| crystal | system | measured | theory | remark | highest Γ-point phonon frequency [cm^-1] |
|---|---|---|---|---|---|
| zinc-blende ZnSe | at 0.5 GPa | ZnSe (zinc blende, F-43m) at ambient pressure: highest zone-centre phonon 205 cm⁻¹ (powder, 300 K, Raman scattering) | PBEsol | without LO-TO splitting | 213 |
| diamond (carbon) | - | highest zone-centre phonon 1332 cm⁻¹ (diamond, single crystal, T2g, Raman) | RPBE | without LO-TO splitting | 1279 |
| B3 aluminum phosphide | +1.5% (001) biaxial strain | unstrained AlP (sphalerite, F-43m): zone-centre TO phonon 439 cm⁻¹ (298 K) | PBEsol | without LO-TO splitting | 430 |
| L11 CuPt | - | - | EAM (force field) | without LO-TO splitting | 243 |